Calculated properties

monoclinic AsGaY₂N₄ (Pm, monoclinic); MACE-MPA-0 (machine-learned potential); lowest optical phonon at the zone centre (negative if imaginary): -39.94 cm⁻¹
orthorhombic Hf₂ZrSnO₈ (Amm2, orthorhombic); TPSS (remark: doubtful: it includes the strain energy of another functional's geometry); formation energy: -3.1 eV per atom
NiH (Fm-3m); GGA-PBEsol; mean Fermi velocity: 4.326 10⁵ m/s; shear modulus (Hill average): 78.41 GPa; Young's modulus (Hill average): 210.9 GPa; elastic constant C11: 320.7 GPa; elastic constant C12: 178.9 GPa; elastic constant C44: 83.87 GPa
tetragonal ThSbSe (P4/nmm, tetragonal); AM05 (remark: doubtful); density of states within about 0.2 eV of the Fermi level: 0.430 states/eV per atom
Hf2TiS6, sheet; HSE; electron affinity: 5.2 eV
MnP-type nickel monosilicide, (010)-plane biaxial strain: -1.6%; GGA-PBEsol (remark: doubtful); energy relative to the unstrained cell: 3.249 meV/atom
rhombohedral silver cobaltite (R3̄m, rhombohedral), +0.75% uniaxial deformation along [0001]; CHGNet 0.3.0+D3(BJ) (machine-learned potential); volume: 11 Å³ per atom
monoclinic MgZnSn₂O₆ (Pm, monoclinic); GGA-PBEsol (remark: doubtful); hole mass (harmonic mean over directions): 0.673 m_e
tetragonal TaIrCo₂ (P4/mmm, tetragonal), +3.38% shear deformation between [110] and [001]; PET-OMat-S (machine-learned potential); lowest optical phonon at the zone centre (negative if imaginary): 117.3 cm⁻¹
zinc blende vanadium(III) nitride; GGA-PBEsol; density of states within about 0.2 eV of the Fermi level: 1.045 states/eV per atom; mean Fermi velocity: 2.413 10⁵ m/s; energy relative to the rocksalt structure: 205.4 meV/atom
Y2OSe2, sheet, on the lattice of Bi2OSe2; optB88-vdW; ionization potential: 5.0 eV
Bi₄Sb₂Te₉, 2D sheet; GGA-PBEsol; lattice constant a: 4.306 Å; lattice constant b: 22.43 Å; mean distance to the nearest neighbour: 3.037 Å; height between the outermost atoms: 7.555 Å
tetragonal scandium orthotantalate (P4̄m2, tetragonal); WC (remark: doubtful: it includes the strain energy of another functional's geometry); formation energy: -3.2 eV per atom
WSi2 (P6/mmm); GGA-PBE; volume: 14 Å³ per atom [measured: WSi2 (I4/mmm): volume 13.48 Å³/atom (diffraction)]
orthorhombic ordered Mo₀.₇₅W₀.₂₅Te₂ (Imm2, orthorhombic); LDA (remark: doubtful); mean electron effective mass: 0.51 electron masses
orthorhombic Sb₂SiO₅ (Imm2, orthorhombic); PBE+D3(BJ); calculated smallest direct gap: 1.170 eV
TaCrN2 (P4/mmm), +3% biaxial strain in the (001) plane; GGA-PBEsol; lattice constant a: 3.119 Å; lattice constant c: 4.181 Å; density: 10.65 g/cm³; mean distance to the nearest neighbour: 2.091 Å; shortest distance from N to its first shell of neighbours: 2.091 Å; longest distance from N to its first shell of neighbours: 2.205 Å
monoclinic WRu₃O₈ (P2/m, monoclinic), +4.5% biaxial strain parallel to (001), zero out-of-plane strain; optB86b-vdW (remark: doubtful: the average over energy may be far from the value at the Fermi level itself, and can even change the other way); density of states within about 0.4 eV of the Fermi level: 0.718 states/eV per atom
trigonal AlGa₂P₃ (P3m1, trigonal), lattice parameters set to AlGa₂As₃ values; r²SCAN; shear modulus (Hill average): 49.14 GPa; Young's modulus (Hill average): 111.9 GPa; elastic constant C11: 122.4 GPa; elastic constant C12: 19.45 GPa; elastic constant C13: 12.48 GPa
trigonal ZrMoN₂ (P3̄m1, trigonal); GGA-PBE; formation energy: -0.8 eV per atom
cubic SbFe₃F₁₂ (Im3̄m, cubic); PBE+U; net magnetic moment: 0.3 μB per atom
orthorhombic Si₂GeO₆ (C222, orthorhombic), (010)-plane biaxial strain: +1%; PET-MAD-S 1.6 (machine-learned potential); energy relative to the unstrained cell: 1.756 meV/atom; mean in-plane stress, positive in tension: 1.864 GPa
LaSc2Ga3N6 (P3m1); GGA-PBEsol; density: 6.421 g/cm³; mean distance to the nearest neighbour: 2.209 Å; lattice constant a: 3.180 Å; lattice constant c: 15.42 Å; mean distance from the La site to its 6 nearest neighbours: 2.475 Å
hexagonal PbHCl (P6₃/mmc, hexagonal); GGA-PBE; calculated band gap: 0.0 eV
monoclinic Cu₂InScO₄ (P2/m, monoclinic); MACE-MPA-0+D3(BJ) (machine-learned potential); bulk modulus: 130 GPa
orthorhombic RuNiSi₂ (Pmc2₁, orthorhombic); GGA-PBEsol (remark: without LO-TO splitting); highest zone-center phonon frequency: 459 cm⁻¹
trigonal Ag₃Bi₂AsSe₆ (P3̄m1, trigonal); PET-MAD-S 1.6 (machine-learned potential); lowest optical phonon at the zone centre (negative if imaginary): -103.6 cm⁻¹
alpha-dicobalt silicide; GGA-PBEsol; volume: 10 Å³ per atom [measured: volume 10.89 Å³/atom (diffraction)]
K4Fe2O5 (P21/c); PBE+U; volume: 18 Å³ per atom
Zr2TiNbC2Si2 (Pmm2); r²SCAN; volume: 15 Å³ per atom
In5P2As3 (R3m), +1.5% biaxial strain in the (11-20) plane; GFN1-xTB (tight binding); volume: 28 Å³ per atom
rhombohedral ordered ZnS₀.₂Se₀.₈ (R3m, rhombohedral); LDA; volume: 21 Å³ per atom